DFT results

With HSE06 hybrid DFT, we obtain for orthorhombic CsAuSeS [#26] (superlattice with a 2 + 2 repeat) a theoretical E_gap of 1.97 eV. Calculations on tetragonal BaLi₂O₂ [#141] with HSE06 hybrid DFT yield a theoretical E_gap of 4.26 eV. Calculations on Rb2InGaAs2H2 [P3m1] (2 + 2 superlattice) with HSE06 hybrid DFT yield a theoretical E_gap of 1.01 eV. With GW (G0W0 from HSE06), we obtain for monoclinic Si₂Ge₂N₄SO [#8] (superlattice with a 1 + 1 repeat) a theoretical E_gap of 5.94 eV. Calculations on orthorhombic MoP [#62] with rMS-RPBEl yield a theoretical E_gap of 0.00 eV. Measurements on MoP (P-6m2) find a band gap of 0 eV (a metal, no gap). Calculations on K2AlInSb2 [Cm] (3 + 3 superlattice) with HSE06 hybrid DFT yield a theoretical E_gap of 0.58 eV. Calculations on orthorhombic LaAgO₃ [#40] with PBEsol0 yield a theoretical E_gap of 3.41 eV. With HSE06+D3(BJ), we obtain for trigonal ZrTaSTe₃ [#156] a theoretical E_gap of 0.00 eV.